Simulation summary

formula  symmetry  case  functional  remark  result  expt.
SnGe₂O₆  C2/c, no. 15  -0.5% (001) biaxial strain  PBEsol  without LO-TO splitting  highest-frequency Γ mode without LO–TO splitting 939 cm⁻¹  -
SnTaSr₂O₆  Fm-3m, no. 225  -  LDA  -  electronic density of states near the Fermi level (within about 0.2 eV) 0.198 states/eV per atom  -
TiS2  P-3m1  +1.5% biaxial strain in the (0001) plane  LDA  -  V/N 17.6 Å^3/atom  unstrained TiS2 (P-3m1): volume 19.14 Å³/atom (diffraction)
HgCd₂Mg₂Te₅  P3m1, no. 156  -  PBE  -  ρ 5.171 g/cc; mean nearest-neighbor separation 2.845 Å; a 4.660 Å; c-axis length 37.97 Å; mean bond length between the Te site and its 4 nearest neighbours 2.852 Å  -
ordered ZnS₀.₅Se₀.₅  P-4m2, no. 115  -  PBEsol  -  bulk modulus B0 71 GPa  -
B2 AlIr  -  at a pressure of 4 GPa  optB88-vdW  -  average Fermi velocity 3.827 10⁵ m/s  -
ordered Zr₀.₂₅Ti₀.₇₅O₂  P1, no. 1  -0.5% (001) biaxial strain  PBE  -  strain energy 0.459 meV atom⁻¹; average in-plane stress (σxx + σyy)/2 (tensile > 0) -1.018 GPa  -
TiTa₃P₄  Pm-3m, no. 221  -  PET-OMat-S (machine-learned potential)  without LO-TO splitting  highest-frequency Γ mode without LO–TO splitting 342 cm⁻¹  -
tetragonal TiPbO₃  P4mm, no. 99  -  GLLB-SC  -  calculated direct band gap 3.797 eV  -
ZrSe2  -  sheet  HSE06@PBE  -  calculated E_gap 1.24 eV  -
Sr2ZnN2  I4/mmm  -  PBEsol  -  V/N 18.6 Å^3/atom  volume 19.24 Å³/atom (diffraction)
Ga₂LiNaTe₄  I-4, no. 82  -  PBEsol  -  a 6.739 Å; c-axis length 11.15 Å; ρ 4.459 g/cc; mean nearest-neighbor separation 2.691 Å  -
CdSiS₂  P-6m2, no. 187  -  LDA  -  lowest Γ-point phonon frequency excluding acoustic modes (imaginary reported as negative) 41.22 cm⁻¹  -
TiLi₄CO₆  C2, no. 5  -  MACE-MPA-0 (machine-learned potential)  -  V/N 10.4 Å^3/atom  -
Pd2Ni2AuIn5  Pm  -2% biaxial strain in the (001) plane  PBEsol  doubtful  electronic density of states near the Fermi level (within about 0.2 eV) 0.413 states/eV per atom; strain energy 6.739 meV atom⁻¹  -
WZ InP  -  -  r2SCAN  -  ρ 4.706 g/cc; mean nearest-neighbor separation 2.554 Å; a 4.167 Å; c-axis length 6.843 Å; mean bond length between the P site and its 4 nearest neighbours 2.556 Å  InP (F-43m): density 4.787 g/cm³ (300 K); InP (P63mc): a = 4.142, c = 6.801 Å (nanostructure, X-ray diffraction)